Simulation summary

Within EAM (force field), cubic TiCuAl6 (Fm-3m) (remark: without LO-TO splitting) is found to have a maximum zone-center phonon frequency (no LO-TO splitting) of 323 1/cm.

Cd2MnI5Cl (Cm) (-3% uniaxial strain along [100]) was studied in LDA+U, where its calculated E_gap equals 1.83 eV.

rock-salt BaTe (Fm-3m) (at 2 GPa) was studied in BLYP, where its orientationally averaged effective hole mass (harmonic average) equals 0.361 m_0.

Within rev-vdW-DF2, monoclinic ordered InSe0.5S0.5 (Cm) (under uniaxial strain of +2% in the [010] direction, other dimensions fixed) is found to have a calculated E_g (direct) of 1.224 eV.

Within PBEsol, tetragonal Sc3TiIr4 (P4/mmm) is found to have a min. optical phonon freq. at Γ (imag. as negative) of 60.20 1/cm, a phonon-limited basal-plane resistivity at 300 K of 21.90 μΩ-cm, a ρ_ph(300 K) along c of 7.769 μΩ-cm and an electronic mean free path at T = 300 K of 14.57 nm.

Within PBEsol, Be2HF3 (C2) is found to have a total (electronic + ionic) dielectric constant of 3.3.

orthorhombic IrCoGeSi (Pmn21) was studied in PET-OMat-S (machine-learned potential) (remark: doubtful: it relaxed to a cell whose proportions differ from the given one's by over 8%), where its cell volume per atom equals 14.1 Å^3/atom.

Within AM05, rhombohedral Cs3NbSeTe3 (R3m) is found to have an orientationally averaged effective hole mass (harmonic average) of 1.222 m_0.

tetragonal ordered Sn0.125Si0.875 (I-42m) was studied in PBE0, where its calculated E_gap equals 1.62 eV.

Within PBEsol, GdYMn2Fe2Si4 (C222) is found to have a cell volume per atom of 14.9 Å^3/atom.

Measurements on SrZnO2 (Pnma) find a band gap of 3.95 eV (nanostructure, optical absorption edge). Within HSE06, rhombohedral strontium zinc oxide (R-3m) (at a pressure of 6 GPa) is found to have a calculated E_g (direct) of 4.663 eV.

Within r2SCAN, monoclinic CsK2InCl4 (P2/m) is found to have a m_e* of 0.74 m_0.